Computed values

At the DFT-r2SCAN level, the (100) surface of Ga5P2Sb3 [Imm2] (6.2 Å film) shows a calculated band gap of 0.4 eV. Experiment gives GaP0.40Sb0.60 (alloy, zinc blende, F-43m) a band gap of 1.04 eV (film, 300 K, spectroscopic ellipsometry).
At the HISS level, the (100) surface plane of sodium palladium selenide Na2PdSe2 [Cmc21] (3.7 Å slab) shows a calculated band gap of 2.3 eV.
At the DFT-HSE06 level, the (001) surface plane of titanium ruthenium arsenide Ti5Ru6As [Immm] (6.4 Å slab) shows a calculated band gap of 0.0 eV.
At the optPBE-vdW level, the (110) surface plane of cobalt zinc silicide Co2ZnSi [P4/mmm] (15.2 Å slab) shows a calculated band gap of 0.0 eV.
At the r²SCAN+rVV10 level, the (11-20) surface plane of CoNiCuAl2 intermetallic [P3m1] (5.9 Å slab) shows a calculated band gap of 0.0 eV.
At the HSEsol level, La2PdNiCu [P21/m] shows a calculated band gap of 0.0 eV.
According to DFT-PBEsol, the (001) surface plane of ZrPdSn intermetallic [Pnma] (11.8 Å slab) has a calculated band gap of 0.0 eV.
At the DFT-r2SCAN level, a (010)-oriented Pt5PdGe2Si surface [Amm2] (22.8 Å slab) shows a calculated band gap of 0.0 eV.
According to HISS, the (100) surface plane of PdAg8 intermetallic [I4/mmm] (8.6 Å slab) has a calculated band gap of 0.0 eV.
According to DFT-HSE06, the (010) surface plane of scandium indium nitride Sc2InN3 [Pmmn] (6.8 Å slab) has a calculated band gap of 2.2 eV.
At the GAM level, CdHgZn2Te3Se [Pm] shows a calculated band gap of 0.2 eV.
At the HISS level, the hafnium tin platinum sulfide HfSnPtS6 [P312] shows a calculated band gap of 2.6 eV.
At the DFT-r2SCAN level, the (100) surface of CaIn2Ga2 [I4/mmm] (4.6 Å film) shows a calculated band gap of 0.0 eV.
At the DFT (LDA) level, Sc3Sb2S [P-3m1] shows a calculated band gap of 0.0 eV.
According to N12-SX, a (100)-oriented PoGa2Se4 surface [I4/m] (11.3 Å slab) has a calculated band gap of 1.8 eV.
According to DFT-PBEsol, Rh8AlGa7 [R3] has a calculated band gap of 0.0 eV.
According to DFT (LDA), a sheet of Fe2Ga2S5 [P63/mmc] (1 layer) (remark: not the ground state) has a calculated band gap of 0.0 eV.
According to DFT-r2SCAN, the (100) surface of ScIrGa [Pnma] (9.5 Å film) has a calculated band gap of 0.0 eV.
According to HISS, a (010) film of Nb3WMo2 intermetallic (~8 Å thick ({100} of the parent tetragonal lattice), outermost Mo replaced by Re) has a calculated band gap of 0.0 eV.
At the DFT-HSE06 level, the (101) surface of Ta2Mo3 [P4/mmm] (12.5 Å film) shows a calculated band gap of 0.0 eV.
At the HSE12s level, NbMo4SSe9 [Cm] shows a calculated band gap of 0.0 eV.
At the DFT-PBEsol level, ZrTiCo2Ni2Zn2 [P-4m2] shows a calculated band gap of 0.0 eV.
At the HSE06+D3 level, Hg3P2Cl2 [P-1] shows a calculated band gap of 1.7 eV.
At the DFT (LDA) level, LiMg3Rh4Zn4 [Cm] shows a calculated band gap of 0.0 eV.